## Al5As3Se3 (Pmm2)
DD-r²SCANH results
calculated band gap: 2.35 eV

## Li2CaPbCl6 (R3)
PBE0 results
calculated band gap: 5.94 eV

## Hf3Ti3CoSeS (P-6), +0.8% biaxial strain in the (0001) plane
HISS+SOC results
calculated band gap: 0.00 eV

## Ga2Cu3Ni3 (Pmmm), -3% biaxial strain in the (010) plane
HSE results
calculated band gap: 0.00 eV

## ZnPb3S3Se (R3m)
LDA results
calculated band gap: 0.00 eV

## Zr4BN3 (Pm-3m), at 2 GPa
HSE results
calculated band gap: 0.00 eV

## VNbZnO6 (Cm)
M08-HX results
calculated band gap: 7.37 eV

## C18H12N6NiS4 (P-1), at 3 GPa
HISS results
calculated band gap: 2.24 eV

## NaCl-type BiLu, -0.5% uniaxial strain along [001]
LDA+SOC results
calculated band gap: 0.00 eV
measured: unstrained BiLu (Fm-3m): band gap 0 eV (metallic, no gap)

## 1T-PdSe2
PBEsol+DMFT results
calculated band gap: 0.00 eV
measured: PdSe2 (Pbca): band gap 0.4 eV (powder, resistivity)

## Ru5Rh (C2/m), +2.4% biaxial strain in the (001) plane, other dimensions held
HSE results
calculated band gap: 0.00 eV

## Mn2GeSe4 (I-42m), -2.4% uniaxial strain along [001], other dimensions held
HSE12s results
calculated band gap: 2.02 eV

## Cu6Sn2BiSb (P-6m2)
rSCAN results
calculated band gap: 0.00 eV

## GaInS3 (P6_1)
BLYP results
calculated band gap: 2.23 eV
measured: band gap 2.73 eV (imaging spectroscopic ellipsometry)

## Ag5ScAs (P4/mmm), +2% biaxial strain in the (001) plane
HSE results
calculated band gap: 0.00 eV

## merenskyite (PdTe2), -3% biaxial strain in the (10-10) plane
r²SCAN+SOC results
calculated band gap: 0.00 eV
measured: unstrained PdTe2 (C6, P-3m1): band gap 0 eV (a metal, no gap)